{"compound": "CuIn", "space_group": "P4/mmm", "method": "PBEsol+D3(BJ)", "volume [Å³/atom]": 15.9}
{"compound": "Nb3Ru2Al7", "space_group": "Fmmm", "system": "-1% biaxial strain in the (100) plane", "method": "PBEsol", "volume [Å³/atom]": 15.1}
{"compound": "Al8C5", "space_group": "R-3m", "method": "PBEsol", "volume [Å³/atom]": 12.0}
{"compound": "TiSiO4", "space_group": "I-4", "system": "+1% biaxial strain in the (110) plane", "method": "rigid-ion Morse (force field)", "volume [Å³/atom]": 20.1}
{"compound": "Sr6Ru2ZnO12", "space_group": "C2/m", "system": "-2.4% biaxial strain in the (001) plane", "method": "PBEsol", "volume [Å³/atom]": 13.1}
{"compound": "cubic BaTiO3", "space_group": "Pm-3m", "system": "started as Pm-3m", "method": "r2SCAN", "volume [Å³/atom]": 12.7, "measured": "volume = 12.86 Å³/atom (diffraction)"}
{"compound": "Pt4GeSi3", "space_group": "Pm", "system": "+0.5% uniaxial strain along [010]", "method": "PBE", "volume [Å³/atom]": 15.8}
{"compound": "RbLaSn2O6", "space_group": "I-42m", "method": "PBEsol", "volume [Å³/atom]": 13.5}
{"compound": "NdSb", "space_group": "I4/mmm", "method": "r2SCAN", "volume [Å³/atom]": 33.1, "measured": "NdSb (Fm-3m): volume = 31.70 Å³/atom (diffraction)"}
{"compound": "In", "space_group": "Cmme", "system": "at 1 GPa", "method": "vdW-DF2", "volume [Å³/atom]": 32.3, "measured": "In (I4/mmm) at ambient pressure: volume = 26.02 Å³/atom (diffraction)"}
{"compound": "NiAs-type MoN", "space_group": "P63/mmc", "system": "+2.25% biaxial strain in the (10-10) plane", "method": "SevenNet-l3i5 (machine-learned potential)", "volume [Å³/atom]": 10.4, "measured": "unstrained MoN (P63mc): volume = 10.01 Å³/atom (diffraction)"}
{"compound": "PbSi4CGe4", "space_group": "R3m", "method": "rev-vdW-DF2", "volume [Å³/atom]": 20.9}